First-principles data

We ran DFT-LDA on CuCo2CrO4 (space group C2/m) (under biaxial strain of -0.5% in the (001) plane) and found that its total magnetic moment per atom is 0.51 μB per atom.
When unstrained GaAs (phase not stated) is measured, the band gap is 1.4 eV (direct, absorption edge). When wurtzite GaAs (space group P63mc) (-2.25% uniaxial strain along [11-20], other dimensions held) is calculated with GW (G₀W₀@PBE), the calculated bandgap is 1.37 eV.
We ran r2SCAN meta-GGA on ilmenite-type MnGeO3 (space group R-3) (-3.6% uniaxial strain along [0001]) (remark: doubtful) and found that its ΔE vs. the undeformed cell is 9.255 meV atom⁻¹.
When AlB5Sb6 (space group P-62m) is calculated with PBE+D3(BJ), the DOS within ~0.4 eV of EF is 0.131 states/eV per atom.
We ran LAK on HfTi7N8 (space group P2/m) and found that its DOS within ~0.4 eV of EF is 0.385 states/eV per atom.
We ran LAK on CdCrO4 (space group I4_1/amd) and found that its calculated bandgap is 2.47 eV.
When YScSi2O7 (space group C2) (under biaxial strain of -1% in the (001) plane) is calculated with DFT (PBE), the ΔE vs. the undeformed cell is 1.874 meV atom⁻¹ and the mean in-plane stress σ∥ (positive = tensile) is -2.211 GPa.
When HgSiN2 (space group P3m1) (5 GPa) is calculated with DFT (PBE), the volumetric change is -3.362 %.
Experiment gives Sn3N4 (γ, spinel, Fd-3m) at ambient pressure a band gap of 1.6 eV (direct, approximate). When spinel Sn3N4 (space group Fd-3m) (at 6 GPa) is calculated with GLLB-SC, the calculated lowest direct bandgap is 1.795 eV.
In experiments on unstrained SnS (Pnma), the volume is 24.19 Å³/atom (diffraction). We ran rev-vdW-DF2 on TlI-type SnS (-0.8% uniaxial deformation along [001]) and found that its atomic volume is 24.0 A^3/atom.
We ran DFT (PBE) on cubic perovskite YAlO3 (space group Pm-3m) and found that its me* is 0.46 m_0.
When InGaS3 (space group R-3) is calculated with DFT (PBE) (remark: doubtful: the gap is so narrow that the bands may be inverted), the me* is 0.06 m_0.
Measurements on ZnSnO3 (R-3) find a = 5.284, c = 14.091 Å (ilmenite, powder X-ray diffraction). We ran DFT (PBEsol) on ilmenite-type ZnSnO3 (space group R-3) and found that its density ρ is 6.734 g/cc, its average nearest-neighbor distance is 2.031 Å, its a-axis length is 5.313 Å, its unit-cell edge length c is 14.04 Å and its avg. NN distance at the Zn site (6 neighbors) is 2.158 Å.
When Si (space group Ia-3) (3 GPa) is calculated with WC, the lowest zone-center optical phonon frequency (negative if imaginary) is 143.9 1/cm.
We ran PBE+SOC on OsSi (space group Pm-3m) (+3% shear strain between [110] and [001]) (remark: doubtful) and found that its DOS within ~0.2 eV of EF is 0.117 states/eV per atom.
We ran DFT (PBE) on MnNiZn2 (space group P4/mmm) and found that its DOS within ~0.2 eV of EF is 0.645 states/eV per atom, its average band velocity magnitude at EF is 3.993 10⁵ m/s, its spin polarisation in the vicinity of the Fermi level is -46.94 % and its maximum local spin moment is 3.024 μ_B.